Computed values

[DFT (r2SCAN)] Li2MgBr4 [Cmmm]: unit-cell parameter a = 7.792 Å, b-axis length = 11.02 Å, lattice constant c = 3.863 Å, crystal density = 3.580 g/cm3, mean nearest-neighbour distance = 2.694 Å, average bond length from Br to its 4 closest atoms = 2.722 Å; vs experiment: a = 7.779, b = 11.043, c = 3.865 Å (318 K, neutron powder diffraction, on the paper's own axes)
[DFT (r2SCAN)] RbGeO6I [P312]: unit-cell parameter a = 5.035 Å, lattice constant c = 6.430 Å, crystal density = 4.482 g/cm3, mean nearest-neighbour distance = 2.004 Å
[r2SCAN+D3(BJ)] gamma-InSe: unit-cell parameter a = 4.023 Å, lattice constant c = 25.32 Å, crystal density = 5.441 g/cm3, mean nearest-neighbour distance = 2.645 Å, shortest bond length from In to its first coordination sphere = 2.644 Å, maximum first-shell In–neighbour separation r_max = 2.787 Å; vs experiment: a = 4 Å (rhombohedral, X-ray diffraction), density = 5.59 g/cm³ (rhombohedral)
[hybrid DFT (HSE06)] K2CaH3F [Immm], -0.5% biaxial strain in the (001) plane: unit-cell parameter a = 4.385 Å, b-axis length = 4.402 Å, lattice constant c = 14.12 Å, crystal density = 1.710 g/cm3, mean nearest-neighbour distance = 2.361 Å, shortest bond length from H to its first coordination sphere = 2.193 Å
[DFT (r2SCAN)] TiN [P-6m2]: unit-cell parameter a = 2.887 Å, lattice constant c = 2.708 Å, crystal density = 5.257 g/cm3, mean nearest-neighbour distance = 2.147 Å; vs experiment: TiN (cubic, Fm-3m): density = 5.4 g/cm³ (293 K)
[DFT (r2SCAN)] ZnN6 [C2], +3% uniaxial strain along [100]: unit-cell parameter a = 11.29 Å, b-axis length = 5.535 Å, lattice constant c = 7.050 Å, crystal density = 2.502 g/cm3, mean nearest-neighbour distance = 1.279 Å, shortest bond length from N to its first coordination sphere = 1.133 Å
[DFT (r2SCAN)] Ga2AlAsSb2 [P3m1]: unit-cell parameter a = 4.246 Å, lattice constant c = 10.38 Å, crystal density = 4.967 g/cm3, mean nearest-neighbour distance = 2.559 Å
[DFT (r2SCAN)] BeZnGe2N4 [I-4]: unit-cell parameter a = 4.352 Å, lattice constant c = 8.648 Å, crystal density = 5.591 g/cm3, mean nearest-neighbour distance = 1.842 Å, shortest bond length from Be to its first coordination sphere = 1.801 Å, maximum first-shell Be–neighbour separation r_max = 1.801 Å
[DFT (r2SCAN)] Y2LuCrO [P4/mmm], at 15 GPa: unit-cell parameter a = 4.600 Å, lattice constant c = 4.343 Å, crystal density = 7.603 g/cm3, mean nearest-neighbour distance = 2.421 Å, ⟨d⟩ from the Cr site to its 12 NNs = 3.193 Å
[DFT (r2SCAN)] Hf3TiIr4 [Imm2]: unit-cell parameter a = 6.051 Å, b-axis length = 7.027 Å, lattice constant c = 6.304 Å, crystal density = 16.75 g/cm3, mean nearest-neighbour distance = 2.713 Å, shortest bond length from Hf to its first coordination sphere = 2.737 Å
[DFT (r2SCAN)] MoP [P-6m2], -1.5% biaxial strain in the (11-20) plane: unit-cell parameter a = 3.210 Å, lattice constant c = 3.131 Å, crystal density = 7.441 g/cm3, mean nearest-neighbour distance = 2.428 Å, shortest bond length from P to its first coordination sphere = 2.428 Å, maximum first-shell P–neighbour separation r_max = 2.440 Å; vs experiment: unstrained MoP (P-6m2): density = 7.34 g/cm³; unstrained MoP (hP2, P-6m2): a = 3.23 Å
[DFT (r2SCAN)] MgLu2GeO6 [R3]: unit-cell parameter a = 5.329 Å, lattice constant c = 13.51 Å, crystal density = 8.137 g/cm3, mean nearest-neighbour distance = 1.972 Å, shortest bond length from O to its first coordination sphere = 1.880 Å, maximum first-shell O–neighbour separation r_max = 2.310 Å
[DFT (PBEsol)] CaCrO4 [I4_1/amd], at 10 GPa: unit-cell parameter a = 6.966 Å, lattice constant c = 6.070 Å, crystal density = 3.520 g/cm3, mean nearest-neighbour distance = 1.734 Å, shortest bond length from Cr to its first coordination sphere = 1.631 Å, maximum first-shell Cr–neighbour separation r_max = 1.631 Å; vs experiment: CaCrO4 (I41/amd) at ambient pressure: density = 3.12 g/cm³; CaCrO4 (chromatite, I41/amd) at ambient pressure: a = 7.242, c = 6.29 Å
[DFT (r2SCAN)] SnSiO4 [C2221]: unit-cell parameter a = 7.206 Å, b-axis length = 7.229 Å, lattice constant c = 7.417 Å, crystal density = 3.624 g/cm3, mean nearest-neighbour distance = 1.677 Å
[HSE06+D3] BiTeF [P3m1], +1.6% uniaxial strain along [11-20]: unit-cell parameter a = 4.171 Å, lattice constant c = 5.049 Å, crystal density = 7.688 g/cm3, mean nearest-neighbour distance = 2.674 Å, shortest bond length from F to its first coordination sphere = 2.518 Å, maximum first-shell F–neighbour separation r_max = 2.546 Å
[DFT (r2SCAN)] Zr2CO [R-3m], +0.5% uniaxial strain along [0001]: unit-cell parameter a = 3.277 Å, lattice constant c = 16.37 Å, crystal density = 6.887 g/cm3, mean nearest-neighbour distance = 2.301 Å, shortest bond length from C to its first coordination sphere = 2.268 Å, maximum first-shell C–neighbour separation r_max = 2.268 Å
[DFT (PBEsol)] VPd2Au [P4/mmm]: unit-cell parameter a = 2.746 Å, lattice constant c = 7.798 Å, crystal density = 13.02 g/cm3, mean nearest-neighbour distance = 2.659 Å
[DFT (r2SCAN)] beta-Al2TiO5 [Cmcm], -0.75% biaxial strain in the (100) plane: unit-cell parameter a = 3.615 Å, b-axis length = 9.277 Å, lattice constant c = 9.598 Å, crystal density = 3.752 g/cm3, mean nearest-neighbour distance = 1.847 Å, shortest bond length from O to its first coordination sphere = 1.820 Å; vs experiment: Al2TiO5 (orthorhombic pseudobrookite type, Cmcm): a = 3.593, b = 9.431, c = 9.637 Å (powder, 300 K, Cmcm setting, time-of-flight neutron diffraction, on the paper's own axes); unstrained Al2TiO5 (Cmcm): density = 3.7 g/cm³
[DFT (r2SCAN)] CrB-type YSi [Cmcm]: unit-cell parameter a = 4.287 Å, b-axis length = 10.56 Å, lattice constant c = 3.838 Å, crystal density = 4.471 g/cm3, mean nearest-neighbour distance = 2.727 Å, shortest bond length from Si to its first coordination sphere = 2.497 Å; vs experiment: a = 4.251, b = 10.526, c = 3.826 Å (on the paper's own axes), density = 4.515 g/cm³ (X-ray)
[DFT (r2SCAN)] Li7O2Cl3 [I4/mmm], at 3 GPa: unit-cell parameter a = 3.758 Å, lattice constant c = 20.05 Å, crystal density = 2.192 g/cm3, mean nearest-neighbour distance = 2.037 Å, shortest bond length from O to its first coordination sphere = 1.872 Å, maximum first-shell O–neighbour separation r_max = 1.903 Å
[DFT (r2SCAN)] AuNi [Pm-3m]: unit-cell parameter a = 3.029 Å, crystal density = 15.27 g/cm3, mean nearest-neighbour distance = 2.623 Å
[hybrid DFT (HSE06)] Cs3K2AgSb2 [R-3m]: unit-cell parameter a = 6.296 Å, lattice constant c = 29.72 Å, crystal density = 4.043 g/cm3, mean nearest-neighbour distance = 3.363 Å, shortest bond length from K to its first coordination sphere = 3.682 Å, maximum first-shell K–neighbour separation r_max = 3.908 Å
[DFT (r2SCAN)] KTl2TaO4 [Cm], -0.5% biaxial strain in the (001) plane: unit-cell parameter a = 10.48 Å, b-axis length = 6.329 Å, lattice constant c = 5.959 Å, crystal density = 6.817 g/cm3, mean nearest-neighbour distance = 2.100 Å, shortest bond length from K to its first coordination sphere = 2.626 Å
[DFT (r2SCAN)] NbCu5 [F-43m], at 6 GPa: unit-cell parameter a = 6.648 Å, crystal density = 9.283 g/cm3, mean nearest-neighbour distance = 2.481 Å, average distance from the Cu site to its first coordination shell = 2.525 Å
[r2SCAN+rVV10] In2GaF5 [I4mm], -1% uniaxial strain along [110]: unit-cell parameter a = 5.837 Å, lattice constant c = 8.868 Å, crystal density = 4.335 g/cm3, mean nearest-neighbour distance = 2.016 Å, shortest bond length from Ga to its first coordination sphere = 1.792 Å, maximum first-shell Ga–neighbour separation r_max = 1.871 Å
[DFT (r2SCAN)] CN [Pnnm]: unit-cell parameter a = 3.933 Å, b-axis length = 5.292 Å, lattice constant c = 2.363 Å, crystal density = 3.513 g/cm3, mean nearest-neighbour distance = 1.426 Å; vs experiment: a = 3.935 Å (single crystal, synchrotron single-crystal XRD, on the paper's own axes)
[DFT (r2SCAN)] Zr2NbN3 [P-3m1]: unit-cell parameter a = 3.208 Å, lattice constant c = 7.801 Å, crystal density = 7.580 g/cm3, mean nearest-neighbour distance = 2.255 Å
[DFT (r2SCAN)] CuInSSe [I2_12_12_1], -1.5% uniaxial strain along [001]: unit-cell parameter a = 5.687 Å, b-axis length = 5.695 Å, lattice constant c = 11.24 Å, crystal density = 5.279 g/cm3, mean nearest-neighbour distance = 2.384 Å, shortest bond length from In to its first coordination sphere = 2.515 Å
[DFT (r2SCAN)] Mg2Zn3Se4Te [Imm2]: unit-cell parameter a = 4.139 Å, b-axis length = 4.158 Å, lattice constant c = 29.44 Å, crystal density = 4.511 g/cm3, mean nearest-neighbour distance = 2.519 Å, shortest bond length from Zn to its first coordination sphere = 2.478 Å
[DFT (r2SCAN)] KCu4P3 [R-3m]: unit-cell parameter a = 3.837 Å, lattice constant c = 32.53 Å, crystal density = 4.639 g/cm3, mean nearest-neighbour distance = 2.395 Å
[DFT (r2SCAN)] Ta5VC6 [P-3m1]: unit-cell parameter a = 3.130 Å, lattice constant c = 15.24 Å, crystal density = 13.20 g/cm3, mean nearest-neighbour distance = 2.201 Å
[DFT (r2SCAN)] Cu2In [C2/c], +2.4% biaxial strain in the (010) plane: unit-cell parameter a = 8.298 Å, b-axis length = 4.699 Å, lattice constant c = 5.583 Å, crystal density = 8.861 g/cm3, mean nearest-neighbour distance = 2.665 Å, shortest bond length from In to its first coordination sphere = 2.665 Å